* MgInGaF₆ in P312, No. 149: r2SCAN optical permittivity ε_opt 2.43, ionic permittivity 9.63, refractive index 1.56, birefringence Δn 0.012, reflectance in the transparent region below the gap 0.048, electronic dipole polarizability 10.9 Å³ per formula unit
* BaMnSnF6 in P3: HSE06 optical permittivity ε_opt 2.68, refractive index 1.64, birefringence Δn 0.061, reflectance in the transparent region below the gap 0.058, electronic dipole polarizability 12.0 Å³ per formula unit
* RbCO₂N₅ in Cc, No. 9: HSE06 optical permittivity ε_opt 2.37, refractive index 1.54, birefringence Δn 0.108, reflectance in the transparent region below the gap 0.045, electronic dipole polarizability 10.2 Å³ per formula unit
* Ca2WO5 in C2: HSE06 optical permittivity ε_opt 3.26, refractive index 1.80, birefringence Δn 0.083, reflectance in the transparent region below the gap 0.082, electronic dipole polarizability 12.3 Å³ per formula unit
* CaIrO₄ in P2₁, No. 4: HSE06 optical permittivity ε_opt 9.69, refractive index 3.11, birefringence Δn 0.995, reflectance in the transparent region below the gap 0.264, electronic dipole polarizability 13.0 Å³ per formula unit
* PdPt₃S₈ in R3̄m, No. 166: r2SCAN and r2SCAN+rVV10 optical permittivity ε_opt 12.7, ionic permittivity 1.06, refractive index 3.56, birefringence Δn 1.225, reflectance in the transparent region below the gap 0.316, electronic dipole polarizability 45.1 Å³ per formula unit
* double perovskite Ba₂EuNbO₆ in Fm3̄m, No. 225: HSE06 optical permittivity ε_opt 4.29, refractive index 2.07, birefringence Δn 0.000, reflectance in the transparent region below the gap 0.122, electronic dipole polarizability 19.4 Å³ per formula unit
* NiAs2O4 in P42/mbc: HSE06 optical permittivity ε_opt 3.91, refractive index 1.98, birefringence Δn 0.133, reflectance in the transparent region below the gap 0.108, electronic dipole polarizability 11.3 Å³ per formula unit
* Cu₃CoF₈ in P1, No. 1: HSE06 optical permittivity ε_opt 2.34, refractive index 1.53, birefringence Δn 0.083, reflectance in the transparent region below the gap 0.044, electronic dipole polarizability 11.5 Å³ per formula unit
* chalcopyrite AgInS2 in I-42d: r2SCAN optical permittivity ε_opt 6.63, ionic permittivity 3.07, refractive index 2.58, birefringence Δn 0.006, reflectance in the transparent region below the gap 0.194, electronic dipole polarizability 15.3 Å³ per formula unit; vs expt.: refractive index = 2.5 (chalcopyrite)
* Gd₃NbO₇ in P1̄, No. 2: r2SCAN and PBEsol optical permittivity ε_opt 5.22, ionic permittivity 37.1, refractive index 2.28, birefringence Δn 0.077, reflectance in the transparent region below the gap 0.153, electronic dipole polarizability 21.1 Å³ per formula unit
* Cu₂In₂O₅ in Pna2₁, No. 33: r2SCAN and HSE06 optical permittivity ε_opt 4.38, ionic permittivity 5.71, refractive index 2.09, birefringence Δn 0.118, reflectance in the transparent region below the gap 0.125, electronic dipole polarizability 13.6 Å³ per formula unit
* EuAu₃(CN)₆·3H₂O in P6₃/mcm, No. 193: PBEsol+U optical permittivity ε_opt 4.68, ionic permittivity 2.10, refractive index 2.16, birefringence Δn 0.248, reflectance in the transparent region below the gap 0.135, electronic dipole polarizability 42.9 Å³ per formula unit
* Sc₂Se₂S in Immm, No. 71: HSE06 optical permittivity ε_opt 7.51, refractive index 2.74, birefringence Δn 0.209, reflectance in the transparent region below the gap 0.216, electronic dipole polarizability 19.0 Å³ per formula unit
* Ca2Ti3O8 in C2/m: r2SCAN optical permittivity ε_opt 4.45, ionic permittivity 40.4, refractive index 2.11, birefringence Δn 0.324, reflectance in the transparent region below the gap 0.127, electronic dipole polarizability 20.4 Å³ per formula unit
* MoSe2 in P-6m2: r2SCAN and r2SCAN+rVV10 optical permittivity ε_opt 12.3, ionic permittivity 0.29, refractive index 3.50, birefringence Δn 1.530, reflectance in the transparent region below the gap 0.309, electronic dipole polarizability 12.0 Å³ per formula unit; vs expt.: MoSe2 (2H, P63/mmc): electronic permittivity = 17.1 (in the basal plane, infrared reflectivity), refractive index = 4.93 (at 590 nm, Kramers-Kronig reflectivity); MoSe2 (layered, uniaxial, P63/mmc): size of the birefringence = 1.44 (at 1550 nm, optically negative, spectroscopic ellipsometry)